First-principles data

Formula & Symmetry & System & Functional & Remark & Result & experimental value \\
\hline
Ag$_{2}$Ca$_{3}$F$_{8}$ & P2/m, No. 10 & - & SevenNet-0 (machine-learned potential) & without LO-TO splitting & top optical phonon 373 cm-1 & - \\
Mg5In4Al & P4/mmm & (110) surface, 9.0 Å film & HSE06 & - & work function 3.93 eV & - \\
AgScZn$_{2}$ & F$\bar{4}$3m, No. 216 & Pd on the Ag site, 1 out of 8 & PBEsol & - & substitution energy -0.95 eV & - \\
Ag2B2SSe3 & C2 & (100) surface, 13.5 Å film & vdW-DF-cx & - & electron affinity 3.78 eV & - \\
Mo$_{4}$NbW$_{2}$(110) & Fmmm, No. 69 & d$_{slab}$ = 3.9 Å & PBEsol & - & work function 4.25 eV & - \\
CoSi$_{4}$ & I4/mmm, No. 139 & Pd on the Co site, 1 out of 5 & r2SCAN & - & density of states within about 0.4 eV of the Fermi level 0.252 states/eV per atom & - \\
Ag$_{2}$Ca$_{3}$Ge$_{4}$(010) & C2/m, No. 12 & d$_{slab}$ = 4.4 Å & PBEsol & - & mean distance to the nearest neighbour 2.686 Å; distance between the film's outermost nuclei 2.493 Å; shortest distance between two atoms 2.480 Å & - \\
CdHgTe2 & Pm & neutral Hg vacancy (site 2 of 3), 24-atom cell & HSE06 & - & computed widest gap near the Fermi level 0.867 eV; computed gap between filled and empty levels 0.000 eV & - \\
ordered InP$_{0.5}$As$_{0.5}$ & P3m1, No. 156 & neutral vacancy on the As sublattice, supercell size: 36 atoms & PBEsol & doubtful & net spin moment of the cell 0.213 μB; largest spin moment on one atom 0.011 μB & - \\
Ca$_{2}$Si$_{2}$SrZn$_{2}$(11$\bar{2}$0) & R$\bar{3}$m, No. 166 & d$_{slab}$ = 8.3 Å & PBEsol & - & density of states within about 0.2 eV of the Fermi level 0.685 states/eV per atom & - \\
ordered InAs$_{0.5}$Sb$_{0.5}$(110) & I$\bar{4}$2d, No. 122 & d$_{slab}$ = 11.2 Å & MS-B86bl & doubtful: it includes the strain energy of another functional's geometry & surface energy 0.39 J/m2 & - \\
AgCu$_{2}$Mg(100) & I$\bar{4}$m2, No. 119 & d$_{slab}$ = 9.6 Å & MGGAC & - & work function 4.00 eV & - \\
Mo$_{3}$Si$_{8}$Ta$_{3}$ & Amm2, No. 38 & - & r2SCAN & - & volume 14.4 Å³/atom & - \\
SbTaTi & I4/mmm, No. 139 & - & PBEsol & - & density of states within about 0.2 eV of the Fermi level 0.624 states/eV per atom; shear modulus (Hill average) 36.93 GPa; Young's modulus (Hill average) 101.8 GPa; elastic constant C11 156.9 GPa; elastic constant C12 145.7 GPa; elastic constant C13 93.39 GPa & - \\
Al$_{4}$Pt$_{7}$Sn & Cm, No. 8 & distant dopant pair & r2SCAN & - & lattice constant a 10.92 Å; lattice constant b 8.176 Å; lattice constant c 9.683 Å; shortest distance between the two Sn atoms 3.928 Å & - \\
BiMgN$_{4}$SbZn & Pc, No. 7 & - & mBJ & - & hole mass (harmonic mean over directions) 0.734 m_e & - \\
FeLa$_{2}$LiO$_{6}$ & R$\bar{3}$, No. 148 & Mo on the Fe site, 1 out of 4 & MS0 & not the ground state & net spin moment of the cell 8 μB; largest spin moment on one atom 2.320 μB & - \\
Si$_{4}$Y$_{3}$Zn$_{2}$(110) & C2/m, No. 12 & d$_{slab}$ = 11.3 Å & PBEsol & - & density of states within about 0.2 eV of the Fermi level 0.426 states/eV per atom & - \\
Fe$_{6}$Ge$_{6}$Zr & P6/mmm, No. 191 & - & r2SCAN & not the ground state & density of states within about 0.4 eV of the Fermi level 0.476 states/eV per atom; spin polarisation near the Fermi level -16.64 %; largest spin moment on one atom 2.570 μB & ordered moment = 1.96 μB (for Fe, 2 K, powder neutron diffraction) \\
Hg$_{4}$Te$_{7}$Zn$_{3}$ & Cm, No. 8 & neutral vacancy on the Te sublattice (site 2 of 7), 42 atoms per supercell, pure elements as reference & r²SCAN-L & doubtful: it includes the strain energy of another functional's geometry & defect formation energy 1.39 eV & - \\
Ba$_{3}$In$_{4}$Sr$_{2}$ & P$\bar{3}$m1, No. 164 & K on the Sr site, 1 out of 8 & HSE06 & - & density of states within about 0.4 eV of the Fermi level 0.651 states/eV per atom & - \\
Si$_{2}$Sn & P2/m, No. 10 & neutral Si-on-Sn antisite (next to 2 Si and 2 Sn), supercell size: 24 atoms, chemical potential limit: Sn-rich & r²SCAN+rVV10 & - & defect formation energy -0.43 eV & - \\
MoCo2Al & Fm-3m & - & EAM (force field) & - & longitudinal speed of sound in a polycrystal 5.004 km/s; transverse speed of sound in a polycrystal 2.167 km/s; elastic Debye temperature 304.8 K & - \\
HfMgPdZr & P4mm, No. 99 & - & HISS & - & density of states within about 0.2 eV of the Fermi level 0.410 states/eV per atom; mean Fermi velocity 6.200 10⁵ m/s & - \\
CuFSSr(100) & P4/nmm, No. 129 & d$_{slab}$ = 9.7 Å & HISS & - & computed band gap 3.05 eV & bulk CuFSSr (P4/nmm): band gap = 3.1 eV \\
Ru5Rh & P-6m2 & neutral Ru vacancy (site 1 of 3), 54-atom cell, Rh-rich & N12 & doubtful: it includes the strain energy of another functional's geometry & defect formation energy 3.13 eV & - \\
STa$_{3}$Te$_{7}$W & Cm, No. 8 & - & r²SCAN+rVV10 & doubtful: the cell's symmetry or starting geometry may have kept it from a lower structure & density of states within about 0.4 eV of the Fermi level 0.559 states/eV per atom & - \\
triclinic bismuth tantalate & - & Y on the Ta site (site 1 of 2), 1 out of 4 & DD-RSH-CAM & - & computed widest gap near the Fermi level 2.469 eV; computed gap between filled and empty levels 2.328 eV & undoped BiTaO4 (P-1): band gap = 2.77 eV (powder, UV-visible diffuse reflectance) \\
ordered MgS$_{0.8}$Se$_{0.2}$ & I4/mmm, No. 139 & - & evGW0@r²SCAN & - & computed widest gap near the Fermi level 4.171 eV; computed gap between filled and empty levels 4.171 eV & - \\
C$_{2}$CaMnO$_{6}$ & R$\bar{3}$, No. 148 & Ag on the Ca site, 1 out of 4 & PBEsol & - & net spin moment of the cell 19 μB; largest spin moment on one atom 4.406 μB & - \\
Sc$_{5}$SnTe$_{5}$(100) & C2/m, No. 12 & d$_{slab}$ = 18.4 Å & HSE12s & doubtful: it includes the strain energy of another functional's geometry & surface energy 1.04 J/m2 & - \\
Nb2Ru & P-3m1 & (10-10) surface, 7.8 Å film & LDA & - & computed band gap 0.00 eV & - \\